First-principles data

DFT (r2SCAN) predicts that RuRh2Al4 in Cmmm has a ρ_calc of 6.710 g cm⁻³, a nearest-neighbor distance averaged over all atoms of 2.547 Å, a length of lattice vector a of 5.784 Å, a unit-cell parameter b of 8.396 Å, a lattice parameter c of 4.228 Å and a Ru-site bond length averaged over the 12 nearest neighbours of 2.700 Å.
DFT-PBEsol predicts that CuAlSTe in I212121 (remark: doubtful) has an average electronic part of the relative permittivity of 8.884 and a long-wavelength index of refraction (isotropic average) of 2.981.
DFT-PBEsol gives PbGaAlTe4 in P4/nbm a calculated smallest direct gap of 0.474 eV.
hybrid DFT (HSE06) gives TiPt5 in Cmmm a lowest optical phonon frequency at Γ (imaginary shown as negative) of 95.07 cm-1.
hybrid DFT (HSE06) predicts that FrBiBr6 in R-3 has a calculated smallest direct gap of 1.361 eV.
DFT (LDA) gives VO in P4/nmm (remark: without LO-TO splitting) an ω_max(Γ) of 491 cm-1.
hybrid DFT (HSE06) gives Sb2Te2Se in P21/m a calculated smallest direct gap of 0.765 eV and a directionally averaged hole effective mass (harmonic mean) of 0.254 m0. In experiments on Sb2Te2Se (alloy, R-3m), the band gap is 0.42 eV (98 K, FTIR).
DFT-PBEsol predicts that CaMgTl2 in Fm-3m (remark: without LO-TO splitting) has an ω_max(Γ) of 163 cm-1.
hybrid DFT (HSE06) predicts that Cd2Mn2SeTe3 in P3m1 (remark: not the ground state) has a total magnetic moment per atom of 1.25 Bohr magnetons per atom.
DFT-PBEsol predicts that Cu2HgSnTe3Se in Cm has a maximum zone-centre vibrational frequency of the computational cell of 201.0 cm-1 and a ΔH_mix relative to Cu2HgSnTe4 (I-42m) and Cu2HgSnSe4 (I-42m) of 6.607 meV/atom.
SevenNet-l3i5 (machine-learned potential) gives GaInAl2O6 in P-3m1 a shear modulus (VRH average) of 86.11 GPa, an aggregate Young's modulus Y (VRH) of 224.6 GPa, a single-crystal elastic constant C11 of 295.0 GPa, a single-crystal elastic constant C12 of 165.1 GPa, a single-crystal elastic constant C13 of 120.6 GPa and a single-crystal elastic constant C33 of 315.9 GPa.
DFT-PBEsol gives Co2CdGe2 in C2/m a volume of 14.7 Å^3/atom.
DFT (r2SCAN) predicts that Ga4AlBN6 in R3 (+1% uniaxial strain along [0001]) has a lowest optical phonon frequency at Γ (imaginary shown as negative) of 165.0 cm-1, an average electronic part of the relative permittivity of 5.192, a long-wavelength index of refraction (isotropic average) of 2.279 and a ne − no of 0.075.
hybrid DFT (HSE06) gives LiNbO3-type ZnSnO3 in R3c (+2.25% [0001] uniaxial strain) a calculated band gap of 3.01 eV. In experiments on unstrained ZnSnO3 (R3c), the band gap is 3.4 eV.
hybrid DFT (HSE06) gives Y2AlInI8 in P-1 a calculated smallest direct gap of 1.486 eV.
TASK gives AuAlS2 in C2/c a calculated band gap of 1.86 eV.
MS-B86bl gives LiYAuIn in F-43m a formation energy of -0.73 eV per atom.
hybrid DFT (HSE06) gives BaMg2SbBi in P3m1 a calculated smallest direct gap of 1.496 eV.
DFT-PBEsol gives HfV2O4 in I41/amd a total magnetic moment per atom of 0.00 Bohr magnetons per atom.
DFT-PBEsol gives HfPdCuGa2 in I-4m2 (on the lattice of HfPdCuSi2) (remark: without LO-TO splitting) an ω_max(Γ) of 350 cm-1.
hybrid DFT (HSE06) predicts that Ba2LaRuO6 in P-1 (+0.5% equibiaxial strain in (100)) (remark: not the ground state) has a volume of 15.6 Å^3/atom. As measured, unstrained Ba2LaRuO6 (P-1) has a volume of 15.59 Å³/atom (diffraction).
DFT (r2SCAN) gives Pd2B in Pnnm (-3.6% equibiaxial strain in (100)) a first-shell Pd bond distance (max.) of 2.136 Å and a perpendicular strain ε⊥ along the (100) normal of 5.248 %.
DFT-PBEsol predicts that Y2SiS in R-3m has a DOS near EF (about ±0.2 eV) of 0.323 states/eV per atom, an average Fermi velocity of 4.220 10⁵ m/s, a shear modulus (VRH average) of 41.47 GPa, an aggregate Young's modulus Y (VRH) of 106.0 GPa, a single-crystal elastic constant C11 of 119.8 GPa and a single-crystal elastic constant C12 of 55.29 GPa.
DFT-PBEsol predicts that Cu2Si in Immm has a K0 of 154 GPa.